DFT results

Task: estimate the PBEsol result for TiTaIr2Co4 [Pmm2].
Answer: V/N 12 Å³ per atom

Task: estimate the PBEsol result for SrFe2OS2 [Pmmn] (remark: not the ground state).
Answer: N(E) within ~0.4 eV of E_F 0.776 states/eV per atom, electron spin polarization in an energy window around E_F -0.41 %, Hill shear modulus 24.17 GPa, VRH Young's modulus 57.15 GPa, highest spin magnetic moment among all atomic sites 2.681 μB and Hill-averaged Poisson ratio 0.182
In the lab, SrFe2OS2 (Pmmn) shows an ordered moment of 3.3 μB (for Fe, 10 K, neutron powder diffraction).

Task: estimate the PBEsol result for a neutral H interstitial in Y2Rh5P2 [P4/mmm] (36-atom cell, from the pure elements).
Answer: defect formation enthalpy ΔH_f -0.3 eV

Task: estimate the PBEsol result for Pd2NiSn4 [R-3m].
Answer: frequency of the lowest Γ-point optical mode (negative values denote imaginary frequencies) 67.37 1/cm